{"compound": "ordered Hf0.8Zr0.2C", "space_group": "C2/m", "system": "(110) face, 12.3 Å slab", "method": "DFT-PBE", "work function φ [eV]": 3.7}
{"compound": "yttrium bismuth oxide Y2BiO2", "space_group": "I4/mmm", "system": "(101) face, 7.4 Å slab", "method": "DFT (LDA)", "work function φ [eV]": 3.0}
{"compound": "titanium vanadium oxide TiVO4", "space_group": "P-42_1m", "system": "(100) face, 9.1 Å slab", "method": "DFT-PBEsol", "remark": "doubtful", "work function φ [eV]": 5.6}
{"compound": "HFeSe2", "space_group": "Pnma", "system": "(100) face, 11.9 Å slab", "method": "DFT-PBEsol", "remark": "doubtful", "work function φ [eV]": 5.0}
{"compound": "ordered Hf0.5Ti0.5Te2", "system": "2D form", "method": "DFT (LDA)", "work function φ [eV]": 5.1}
{"compound": "Cu-Al compound Cu2Al3", "space_group": "Immm", "system": "(001) face, 13.9 Å slab", "method": "DFT-PBEsol", "work function φ [eV]": 4.2}
{"compound": "Sc-Cd compound Sc3Cd", "space_group": "P6_3/mmc", "system": "(0001) face, 13.0 Å slab", "method": "WC", "work function φ [eV]": 3.7}
{"compound": "CsCl-type LiHg", "space_group": "Pm-3m", "system": "(110) surface, 9.2 Å film", "method": "DFT (LDA)", "work function φ [eV]": 3.8}
{"compound": "PdNiGe2", "space_group": "Pmn21", "system": "(100) surface, 5.3 Å film", "method": "PBE+rVV10L", "work function φ [eV]": 4.4}
{"compound": "delta1-molybdenum mononitride", "system": "(11-20) face, 8.5 Å slab", "method": "DFT-PBEsol", "work function φ [eV]": 4.4, "experimental value": "MoN (phase not stated): work function 5.33 eV (capacitor top electrode material)"}
{"compound": "Sc2Te3 (scandium(III) telluride)", "system": "As replacing Te (6-fold site) in a sheet, dopant: As, 8.33%", "method": "DFT-PBE", "work function φ [eV]": 5.6}
{"compound": "palladium nickel germanide PdNiGe", "space_group": "Pmn2_1", "system": "(100) face, 5.8 Å slab", "method": "DFT-r2SCAN", "work function φ [eV]": 4.7}
{"compound": "rutile VO2", "space_group": "P42/mnm", "system": "(100) surface, 9.1 Å film", "method": "DFT-PBE", "work function φ [eV]": 5.5, "experimental value": "VO2 (P21/c): work function 4.81 eV"}
{"compound": "Si2CGe", "space_group": "P-4m2", "system": "(100) face, 5.2 Å slab", "method": "PBE+D3(BJ)", "work function φ [eV]": 4.6}
{"compound": "titanium molybdenum nitride TiMoN2", "space_group": "P-6m2", "system": "(11-20) face, 8.6 Å slab", "method": "DFT-PBE", "work function φ [eV]": 4.0}
{"compound": "L10 AuPd", "system": "(110) face, 10.0 Å slab", "method": "DFT-r2SCAN", "work function φ [eV]": 5.3}
{"compound": "ordered W0.5Mo0.5N", "space_group": "Imm2", "system": "(100) face, 7.1 Å slab", "method": "DFT-PBEsol", "work function φ [eV]": 4.5}
{"compound": "molybdenum cobalt nickel silicide MoCoNiSi3", "space_group": "R3m", "system": "(11-20) face, 3.8 Å slab", "method": "DFT-PBEsol", "work function φ [eV]": 4.9}
{"compound": "HfTe2", "space_group": "P-3m1", "system": "sheet, 3 layers", "method": "PBE+D3(BJ)", "work function φ [eV]": 4.7}
{"compound": "PtCu2", "space_group": "I4/mmm", "system": "(100) surface, 5.5 Å film", "method": "DFT-PBE", "work function φ [eV]": 5.1}
{"compound": "Td-tungsten telluride", "system": "2D form, 2-layer", "method": "PBE+D3(BJ)", "remark": "doubtful: the result may have an error that comes from the set-up or the analysis", "work function φ [eV]": 4.4, "experimental value": "WTe2 (Pmn21): work function 4.9 eV ((001) face, laser ARPES)"}
{"compound": "Sn2TiSSe5", "space_group": "Cm", "system": "2D form, 2-layer", "method": "DFT-PBE", "remark": "doubtful", "work function φ [eV]": 5.5}
{"compound": "SnHfS2Se2", "system": "2D form", "method": "DFT (LDA)", "work function φ [eV]": 6.3}
{"compound": "Co (cobalt)", "system": "(111) slab, ≈8 Å thick, Co → Ni substitution at the outermost Co sites", "method": "DFT (LDA)", "work function φ [eV]": 5.3}